[AFQMC] Ag1 C2 Na1 (#187): cohesive energy = 4.363 eV atom⁻¹
[MACE-MPA-0 (machine-learned potential)] Be5 Cd2 Te7 (#160): average volume per atom = 26.4 Å³/atom
[DFT-PBEsol] Al1 B2 Ga2 N5 (#160): polycrystalline shear modulus in the Voigt-Reuss-Hill approximation = 109.1 GPa, Hill-averaged Young's modulus = 283.3 GPa, elastic modulus C11 = 352.9 GPa, elastic modulus C12 = 197.2 GPa, elastic modulus C13 = 104.7 GPa
[DFT-r2SCAN] RuPdSi2 (Pmc21): DOS within ~0.2 eV of E_F = 0.138 states/eV per atom
[DFT-HSE06] Cs2 I6 Li1 Y1 (#225): computed minimum direct band gap = 4.049 eV
[r2SCAN0+SOC] Ba1 Bi1 O6 V1 (#149): average volume per atom = 15.3 Å³/atom
[DFT-PBEsol] C5 Hf1 Mo2 Si2 (#156): formation energy = 0.16 eV atom⁻¹
[HSE12] Mo2 Nb1 Ta4 (#65): DOS within ~0.4 eV of E_F = 0.555 states/eV per atom, enthalpy of mixing ΔH_mix from the P6/mmm end members Ta4Nb3 and Ta4Mo3 = -12.89 meV/atom
[DFT-HSE06] Ag1 Al2 Co4 Cu1 (#65): magnetic moment = 0.95 μB per atom
[DFT-PBEsol] Cu1 Mg1 Y2 (#123), lattice fixed to that of MgY2Ag (remark: doubtful): room-temperature resistivity = 64.3 μΩ·cm
[DFT-PBEsol] K2 Rb1 S6 Sc3 (#8): incompressibility = 52 GPa
[DFT-PBEsol] Ag2 Cd1 S2 Se2 Sn1 (#42): lowest ω_opt(Γ) (< 0 if imaginary) = 28.37 cm^-1
[vdW-DF2] Hf1 Ti2 Zn1 (#139): average volume per atom = 18.5 Å³/atom
[WC] BaSn2S3 (P-3m1): hole effective mass m_h* harmonically averaged over directions = 0.376 m₀
[vdW-DF-C09] Fe2 La1 O9 Ru1 Sr2 (#164): computed band gap = 0.00 eV
[PBEsol+U] Cs1 Li1 O2 Zn1 (#119) (remark: doubtful): hole effective mass m_h* harmonically averaged over directions = 2.128 m₀
[DFT-HSE06] Bi1 Cu1 S4 Zr1 (#74): computed band gap = 0.99 eV
[DFT-PBEsol] RbBiSTe (R3m): m_e* = 0.16 m₀
[SCAN] InSnTe3 (P-31m) (remark: doubtful: it includes the strain energy of another functional's geometry): formation energy = -0.20 eV atom⁻¹
[r2SCAN+SOC] TaMoN2 (P-6): average volume per atom = 11.1 Å³/atom
[DFT-r2SCAN] Fe1 Ni2 Te3 (#167): theoretical density = 8.054 g/cm3, mean distance to the closest neighbouring atom = 2.636 Å, a = 7.063 Å, unit-cell parameter c = 15.92 Å, average distance from Fe to its 8 nearest neighbors = 2.700 Å, average distance from Ni to its 8 nearest neighbors = 2.687 Å
[DFT-PBEsol] Co2 Cr1 Mn1 Ta2 (#12): incompressibility = 261 GPa
[vdW-DF-C09] A15 V3Pd (remark: without LO-TO splitting): maximum zone-center phonon frequency (no LO-TO splitting) = 267 cm^-1
[r2SCAN+D3(BJ)] Cd1 O2 Te3 Zn4 (#160): formation energy = -0.64 eV atom⁻¹
[AFQMC] Br2 H5 N1 (#44): cohesive energy = 2.928 eV atom⁻¹
[vdW-DF3-opt1] Ag1 B2 Li1 Se4 (#82): computed band gap = 1.93 eV
[DFT-HSE06] scheelite-type YVO4: computed minimum direct band gap = 4.346 eV; vs measured: YVO4 (I41/amd): band gap 3.7 eV (host lattice of activated phosphor)
[HISS] Ni1 V5 (#10), (001) plane strained biaxially by +1.5%, remaining dimensions unchanged: DOS within ~0.2 eV of E_F = 0.769 states/eV per atom
[rVV10] Cl2 O2 Pb2 Zn1 (#12): formation energy = -1.44 eV atom⁻¹
[DFT-r2SCAN] chalcopyrite AgGaSe2 (#122): computed minimum direct band gap = 0.807 eV; vs measured: band gap 1.8 eV (chalcopyrite, 298 K)
[DFT-r2SCAN] Mg1 P4 (#14), at a pressure of 7.5 GPa: a = 4.975 Å, b-axis length = 4.935 Å, unit-cell parameter c = 7.360 Å, theoretical density = 2.761 g/cm3, mean distance to the closest neighbouring atom = 2.223 Å, smallest first-neighbour distance of magnesium = 2.533 Å; vs measured: Mg1 P4 (CdP4 type, P21/c) at ambient pressure: density 2.56 g/cm³ (powder, directly measured density); Mg1 P4 (P21/c): a = 5.144, b = 5.085, c = 7.526 Å (on the paper's own axes)
[DFT-r2SCAN] Mg1 Te2 Zn1 (#122): formation energy = -0.80 eV atom⁻¹